Formula, Space group, System, Functional, Remark, Result, experimental value
CaF2-type CoSi2, -, "neutral cobalt antisite on the silicon site (CoSi), periodic cell with 48 atoms", PBE, -, mean density of states in a window of roughly ±0.4 eV centred on EF 0.432 states/eV per atom; spin polarization around the Fermi energy -2.29 %; cell spin magnetic moment 1.605 μ_B; maximum local spin moment 1.136 μ_B, -
B2SbAs, P-4m2, -, PBEsol, -, volume per atom 16 Å³/atom, -
beta-Ga2O3, C2/m, -, PBEsol+D3, -, calculated electronic band gap 2.2 eV, band gap 4.9 eV (bulk)
rocksalt PbSe, Fm-3m, -, PBEsol, -, highest Γ-point phonon frequency of the simulation cell 92.21 cm-1, -
Na2Li2TeSe (11-20), R3m, slab thickness = 11.8 Å, PBEsol, -, γ_surf 0.3 J/m2, -
Sc3AlN4, Pm-3m, -, PBE, doubtful: the cell and its end members may not have kept one structure, "E_mix (ref. ScN and AlN, both Fm-3m) 127.5 meV per atom", -
CoNi (110), P4/mmm, slab thickness = 3.5 Å, LDA (VWN), -, net magnetic moment μ 1.2 μB/atom, -
MgO (001), -, slab thickness = 4.3 Å, GLLB-SC, -, calculated electronic band gap 7.5 eV, "bulk MgO (magnesia, Fm-3m): band gap 7.8 eV"
Ti2NCl (11-20), P-6m2, slab thickness = 6.0 Å, PET-OMAD-S (machine-learned potential), -, γ_surf 1.2 J/m2, -
TiCrC2, R-3m, "(11-20) surface, 7.3 Å film", PBEsol, -, E_vac − EF 4.4 eV, -
IrPtPd2Si4, Pm, -, vdW-DF2, -, mean density of states in a window of roughly ±0.4 eV centred on EF 0.235 states/eV per atom, -
Ti2Ni2SnSi, Pmn21, -, r2SCAN, doubtful: it includes the strain energy of another functional's geometry, formation energy per atom -0.6 eV/atom, -
CdHgBe3Se5, Imm2, "neutral selenium monovacancy (VSe) (site 5 of 5), pure-element reservoirs, 50-atom supercell", PBE, -, formation energy E_f 1.3 eV, -
rocksalt CsF (110), Fm-3m, slab thickness = 8.5 Å, PBEsol, -, γ_surf 0.3 J/m2, -
Pd6ZnPb, P4/mmm, "neutral palladium antisite on the lead site (PdPb), periodic cell with 32 atoms", PBEsol, -, mean density of states in a window of roughly ±0.4 eV centred on EF 0.889 states/eV per atom, -
CrW, Pm-3m, -, PBE, doubtful, volume per atom 14 Å³/atom, -
Sc2TiSiO7, Cm, "neutral oxygen monovacancy (VO) (site 4 of 5), pure-element reservoirs, 33-atom supercell", PBE, -, formation energy E_f 6.0 eV, -
zero-dimensional perovskite Cs4PbBr6, R-3c, -, PBE, -, length of lattice vector a 14.07 Å; unit-cell edge length c 17.57 Å; D_calc 4.027 g/cc; average nearest-neighbor distance 3.312 Å; average bond length from Pb to its 6 closest atoms 3.072 Å, "a = 13.695, c = 17.303 Å (single crystal, single-crystal X-ray diffraction)"
InGaSSe, R3m, -, PBE+D3(BJ), -, volume per atom 25 Å³/atom, -
In3GaAsN3, Pm, -, PET-MAD-S 1.6 (machine-learned potential), -, volume per atom 17 Å³/atom, -
zincblende SiGe, -, "neutral silicon monovacancy (VSi), periodic cell with 54 atoms", LDA, doubtful, cell spin magnetic moment 0.245 μ_B; maximum local spin moment 0.035 μ_B, -
Co2NiSi6, P-3m1, -, PET-MAD-S 1.6 (machine-learned potential), -, volume per atom 13 Å³/atom, -
tetragonal LaVO4, I41/amd, -, r2SCAN, -, volume per atom 15 Å³/atom, LaVO4 (P21/c): volume 13.91 Å³/atom (diffraction)
rhombohedral graphite (C), R-3m, "sheet, 2 layers", rev-vdW-DF2, "doubtful: the k-mesh, or the interpolation on it, may be too coarse; without LO-TO splitting", ω_max(Γ) 1542 cm-1, -
Mg3Sn2SiN6, P31m, -, PET-OMat-S+D3(BJ) (machine-learned potential), -, formation energy per atom -0.6 eV/atom, -
orthorhombic CrI2, -, "two-dimensional (2D) nanosheet, 4 monolayers", PBE+D3(BJ), -, average nearest-neighbor distance 2.743 Å; thickness excluding van der Waals radii 23.08 Å; mean interlayer d-spacing 6.596 Å, -
SiGe2N4 (010), P21/m, slab thickness = 7.6 Å, PBEsol, -, CBM depth below vacuum 4.9 eV, -
Al4PAs3, Amm2, "neutral aluminum monovacancy (VAl) (next to 2 As and 2 P), pure-element reservoirs, 32-atom supercell", PBEsol, -, formation energy E_f 4.5 eV, -
Pt2SnSi, Pmn21, -, PBEsol, -, mean density of states in a window of roughly ±0.2 eV centred on EF 0.283 states/eV per atom, -
Sn3Se4S2, P-1, "two-dimensional (2D) nanosheet, 1 monolayer", r²SCAN+D3(BJ), -, CBM depth below vacuum 5.2 eV, -
WMoS3Se, P3m1, "neutral sulfur antisite on the molybdenum site (SMo) (next to 6 S), pure-element reservoirs, 36-atom supercell", PBE+D3(BJ), -, formation energy E_f 5.6 eV, -
ZrSn2GeO8, I-4, "neutral tin monovacancy (VSn) (4-fold site), periodic cell with 24 atoms", HSE06@PBE, -, calculated gap between the highest occupied and lowest unoccupied levels 1.887 eV; cell spin magnetic moment 4 μ_B; maximum local spin moment 0.411 μ_B, -